t-zirconium dioxide | DFT (PBEsol) (remark: doubtful) | volume 11.1 Å³ per atom [experiment: volume 11.13 Å³/atom (diffraction)]
PbTi2SnO6 in P4/mmm | DFT (PBEsol) | volume 11.9 Å³ per atom
Pb2MoO5 in C2/m | r2SCAN meta-GGA | volume 17.5 Å³ per atom [experiment: volume 17.19 Å³/atom (293 K, diffraction)]
tantala in Cmmm, +0.8% uniaxial deformation along [010] | PW91 | volume 14.1 Å³ per atom [experiment: unstrained Ta2O5 (Pmmm): volume 12.73 Å³/atom (diffraction)]
GeSn3Si2N8 in C2, under biaxial strain of -0.75% in the (001) plane | SevenNet-l3i5 (machine-learned potential) | volume 12.7 Å³ per atom
Ba2ZrPbO6 in P4/mmm | DFT (PBE) | volume 15.7 Å³ per atom
NaTiNCl in R3m | revPBE | volume 15.7 Å³ per atom
TaVO5 in Pmc2_1 | DFT (PBE) | volume 16.0 Å³ per atom [experiment: TaVO5 (Pnma): volume 16.19 Å³/atom (diffraction)]